- lead zirconium titanium oxide Pb2ZrTiO6 (P4mm): r²SCAN+rVV10 calculated smallest direct gap 2.425 eV
- titanium vanadium oxide TiVO4 (Cmmm), +0.8% (100) biaxial strain: DFT-PBEsol volume 10 Å³ per atom
- 3R-CuYO2: DFT-PBEsol volume 15 Å³ per atom
- sulphotsumoite (Bi3Te2S): r²SCAN+D3(BJ)-ATM volume 32 Å³ per atom
- lead mercury selenide PbHgSe2 (P4/mmm), at a pressure of 1.5 GPa: DFT-PBE calculated band gap 0.0 eV
- barium aluminum silicide Ba3Al2Si2 (Immm), +3% (010) biaxial strain: DFT-PBEsol volume 31 Å³ per atom [observed: unstrained Ba3Al2Si2 (Immm): volume 29.86 Å³/atom (diffraction)]
- palladium nickel zinc antimonide PdNi2ZnSb4 (P2/m), -3% (100) biaxial strain: DFT-PBE volume 19 Å³ per atom
- RuO2 (P42/mnm): DFT-PBE lowest optical phonon at the zone centre (negative if imaginary) 183.1 cm⁻¹
- HfSiO4 (I-4m2), +1.5% (001) biaxial strain: DFT (LDA) energy relative to the unstrained cell 4.867 meV/atom, mean in-plane stress, positive in tension 4.897 GPa
- Ba3HfTi2O9 (P4/mmm), +2% uniaxial strain along [001]: rSCAN mean electron mass 0.71 electron masses
- zirconium titanium oxide ZrTi3O8 (P-4m2), -1.2% (001) biaxial strain: DFT-r2SCAN calculated smallest direct gap 2.668 eV
- KLaNBr (R3m), -0.8% biaxial strain in the (11-20) plane: PET-OMat-S+D3(BJ) (machine-learned potential) volume 25 Å³ per atom
- Co-Pt-Ni compound Co9PtNi2 (P4/mmm), +3% (001) biaxial strain: PET-OMat-S (machine-learned potential) volume 12 Å³ per atom
- Sn3SiO8 (Immm), +1.5% biaxial strain in the (001) plane: MACE-MPA-0 (machine-learned potential) volume 12 Å³ per atom
- Mg2GeHgO4 (R3m): PBE+D3(BJ) volume 12 Å³ per atom
- LiNbO3-type ZnTiO3 (R3c), +1.5% uniaxial strain along [1-100]: rigid-ion Morse (force field) volume 10 Å³ per atom
- CoPdGeSi (Pmm2), fixed CoNiGeSi cell: MS2 (remark: doubtful) spin polarisation near the Fermi level -36.07 %
- Sc2InGaAl2N6 (C2), C2 order with 57% unlike pairs: DFT-PBEsol calculated band gap 2.2 eV
- GeMn3CoO7 (P6_3): PBE+U lattice constant a 8.029 Å, lattice constant c 4.943 Å
- cadmium zinc sulfide CdZn2S3 (Imm2), +1% (100) biaxial strain: DFT-PBE static permittivity 10
- delta-MoN (P6_3mc), -2% (0001) biaxial strain: DFT-PBE strain normal to the (0001) plane 1.218 %
- Ni-Ag-Al compound NiAgAl3 (P3m1), +3.6% (0001) biaxial strain: DFT-PBE strain normal to the (0001) plane -1.337 %
- SiGe3 (P-4m2), +3.6% biaxial strain parallel to (001), zero out-of-plane strain: GFN1-xTB (tight binding) energy relative to the unstrained cell 28.00 meV/atom, mean in-plane stress, positive in tension 4.697 GPa
- thallium gallium phosphide TlGa2P3 (I-4m2), fixed TlIn2P3 cell: DFT-PBE (remark: doubtful) shear modulus (Hill average) 29.93 GPa, Young's modulus (Hill average) 65.46 GPa, elastic constant C11 68.70 GPa, elastic constant C12 0.93 GPa, elastic constant C13 10.84 GPa, elastic constant C33 59.08 GPa